DFT results

[HISS] Ge₆SSeTe₄ (P1, #1), neutral Te vacancy (V_Te) (site 1 of 4), 24-atom cell: theoretical max. energy gap near EF = 0.681 eV, theoretical gap between the highest occupied and lowest unoccupied levels = 0.681 eV
[HSE06+D3(BJ)] niobium vanadium oxide NbVO₅ (C2/m, #12), Sn substitutional on Nb (Sn_Nb), 1 in 6: theoretical max. energy gap near EF = 3.312 eV, theoretical gap between the highest occupied and lowest unoccupied levels = 3.312 eV, net spin magnetic moment per cell = 1 μ_B, highest spin moment of any atom = 0.550 μ_B
[r²SCAN] AsGa₄InP₄ (Cm, #8): theoretical max. energy gap near EF = 1.669 eV, theoretical gap between the highest occupied and lowest unoccupied levels = 1.669 eV
[HSE] high-pressure clinoenstatite (MgO₃Si) (C2/c, #15): theoretical max. energy gap near EF = 6.640 eV, theoretical gap between the highest occupied and lowest unoccupied levels = 6.640 eV [experimental value: MgO3Si (enstatite, Pbca): band gap 8.8 eV (300 K, normal-incidence specular reflectance)]
[B3LYP] Mo₄Se₃Te₅ (Pm, #6), neutral Te vacancy (V_Te) (site 5 of 5), 24-atom cell: theoretical max. energy gap near EF = 1.058 eV, theoretical gap between the highest occupied and lowest unoccupied levels = 1.058 eV
[DD-RSH-CAM] copper zinc tin oxide Cu₂ZnSnO₄ (C2/m, #12), neutral Zn vacancy (V_Zn), 32-atom cell (remark: doubtful): theoretical max. energy gap near EF = 0.987 eV
[optPBE-vdW] sodium uranium fluoride Na₂UF₆ (P3̄, #147): theoretical max. energy gap near EF = 4.101 eV, theoretical gap between the highest occupied and lowest unoccupied levels = 0.412 eV
[DD-RSH-CAM] hafnium sulfide HfS₃ (P2₁/m, #11), vanadium substitutional on Hf, 1 in 8: theoretical max. energy gap near EF = 2.221 eV, theoretical gap between the highest occupied and lowest unoccupied levels = 2.221 eV, net spin magnetic moment per cell = 1 μ_B, highest spin moment of any atom = 1.616 μ_B [experimental value: undoped HfS3 (ZrSe3 type, P21/m): optical gap 2.8 eV (optical absorption)]
[HSE] S₆SeZn₇ (R3m, #160), neutral S vacancy (V_S) (site 2 of 6), 42-atom cell: theoretical max. energy gap near EF = 2.467 eV, theoretical gap between the highest occupied and lowest unoccupied levels = 2.467 eV
[HSE] silver tin telluride Ag₂SnTe₃ (Fdd2, #43), Pb substitutional on Ag (Pb_Ag) (site 1 of 3), 1 in 8 (remark: doubtful): theoretical max. energy gap near EF = 0.361 eV [experimental value: undoped Ag2SnTe3 (phase not stated): band gap 0.08 eV (thermal gap, transport)]
[r2SCAN0] CuN₂P (I4̄2d, #122), Bi substitutional on P (Bi_P), 1 in 8: theoretical max. energy gap near EF = 2.502 eV, theoretical gap between the highest occupied and lowest unoccupied levels = 2.502 eV
[r2SCAN50] Cs3AuO (P63/mmc): theoretical max. energy gap near EF = 5.019 eV, theoretical gap between the highest occupied and lowest unoccupied levels = 5.019 eV
[DD-RSH-CAM] strontium bismuth tin oxide SrBi₂SnO₆ (R3, #146), neutral Bi vacancy (V_Bi) (site 1 of 2), 30-atom cell: theoretical max. energy gap near EF = 1.388 eV, theoretical gap between the highest occupied and lowest unoccupied levels = 1.322 eV, highest spin moment of any atom = 0.147 μ_B
[r2SCAN+D3(BJ)] bismuth titanium oxide Bi₂Ti₄O₁₁ (P1̄, #2), P substitutional on O (P_O) (site 5 of 6), 1 in 22 (remark: doubtful): theoretical max. energy gap near EF = 0.901 eV [experimental value: undoped Bi2Ti4O11 (monoclinic, C2/c): optical gap 3.24 eV (powder, UV-Vis diffuse reflectance)]
[PBEsol0] indium gallium aluminum antimonide InGa₆AlSb₈ (P1, #1), neutral antisite In on the Ga sublattice (In_Ga) (site 6 of 6), 32-atom cell: theoretical max. energy gap near EF = 1.300 eV, theoretical gap between the highest occupied and lowest unoccupied levels = 1.300 eV
[HSE] Po₃Rb₂ (Cc, #9), neutral Rb vacancy (V_Rb) (site 2 of 2), 30-atom cell (remark: doubtful): theoretical max. energy gap near EF = 0.493 eV, theoretical gap between the highest occupied and lowest unoccupied levels = 0.000 eV
[SCAN] rhombohedral BiFeO3 (R3c): theoretical max. energy gap near EF = 1.832 eV, theoretical gap between the highest occupied and lowest unoccupied levels = 1.832 eV
[HSE] Mg₂N₃P (Cmc2₁, #36), Pb substitutional on P (Pb_P), 1 in 8: theoretical max. energy gap near EF = 3.951 eV, theoretical gap between the highest occupied and lowest unoccupied levels = 0.000 eV [experimental value: undoped Mg2N3P (Cmc21): band gap 5.0 eV (powder, diffuse reflectance)]
[HSE06+D3(BJ)] Hf2Sn2S3Se5 (P3m1), Br substituting for Se (site 3 of 5), 1 in 15 (remark: doubtful): theoretical max. energy gap near EF = 0.856 eV, net spin magnetic moment per cell = 0.500 μ_B, highest spin moment of any atom = 0.109 μ_B
[HSE] Zn3S2Te (Imm2), neutral Te vacancy, 30-atom cell: theoretical max. energy gap near EF = 2.519 eV, theoretical gap between the highest occupied and lowest unoccupied levels = 2.519 eV
[optB88-vdW] chalcopyrite-type GeP₂Zn, Se substitutional on Ge (Se_Ge), 6.25% Se: theoretical max. energy gap near EF = 0.629 eV, theoretical gap between the highest occupied and lowest unoccupied levels = 0.629 eV [experimental value: undoped GeP2Zn (I-42d): band gap 2.0 eV (single crystal, absorption edge and electroreflectance)]
[HSE] Al₃As₄Ga₃P₂ (Pmm2, #25), Si substitutional on Ga (Si_Ga) (next to 3 As and 1 P), 1 in 6: theoretical max. energy gap near EF = 1.762 eV, theoretical gap between the highest occupied and lowest unoccupied levels = 0.000 eV
[HSE] hafnium zirconium selenide Hf₂ZrSe₆, ultrathin sheet: theoretical max. energy gap near EF = 1.374 eV, theoretical gap between the highest occupied and lowest unoccupied levels = 1.374 eV
[HSE] cadmium zinc selenide Cd₂ZnSe₃ (Imm2, #44), As substitutional on Se (As_Se) (next to 2 Cd and 2 Zn), 1 in 15: theoretical max. energy gap near EF = 1.450 eV, theoretical gap between the highest occupied and lowest unoccupied levels = 0.000 eV [experimental value: undoped Cd2ZnSe3 (alloy, P63mc): band gap 1.99 eV (295 K, photoluminescence)]
[HSE] CdZnO2 (R3m), Cl substituting for O (next to 3 Cd and 1 Zn), 1 in 16: theoretical max. energy gap near EF = 1.145 eV, theoretical gap between the highest occupied and lowest unoccupied levels = 0.000 eV
[HISS] mercury zinc selenide Hg₃ZnSe₄ (I4̄2m, #121), neutral Se vacancy (V_Se), 32-atom cell: theoretical max. energy gap near EF = 1.299 eV, theoretical gap between the highest occupied and lowest unoccupied levels = 1.299 eV
[r²SCAN] cesium rubidium mercury telluride CsRbHgTe (F4̄3m, #216): theoretical max. energy gap near EF = 2.236 eV, theoretical gap between the highest occupied and lowest unoccupied levels = 2.236 eV
[GGA-PBEsol] F₂La₂OSe (R3̄m, #166): theoretical max. energy gap near EF = 2.667 eV, theoretical gap between the highest occupied and lowest unoccupied levels = 2.667 eV
[HSE] potassium silver cadmium selenide KAgCdSe₂ (P1̄, #2), Bi substitutional on Se (Bi_Se), 1 in 12: theoretical max. energy gap near EF = 0.873 eV, theoretical gap between the highest occupied and lowest unoccupied levels = 0.843 eV, net spin magnetic moment per cell = 1 μ_B, highest spin moment of any atom = 0.287 μ_B
[HSE] calcium copper sulfide CaCu₂S₂ (P3̄m1, #164): theoretical max. energy gap near EF = 2.436 eV, theoretical gap between the highest occupied and lowest unoccupied levels = 2.436 eV
[r²SCAN] indium gallium aluminum antimonide In₂Ga₂Al₃Sb₇ (Imm2, #44), neutral antisite Ga on the In sublattice (Ga_In), 28-atom cell: theoretical max. energy gap near EF = 0.755 eV, theoretical gap between the highest occupied and lowest unoccupied levels = 0.755 eV
[HISS] InSiTe3 (P-31m), Er substituting for In, 1 in 6 (remark: doubtful): theoretical max. energy gap near EF = 1.153 eV, theoretical gap between the highest occupied and lowest unoccupied levels = 1.153 eV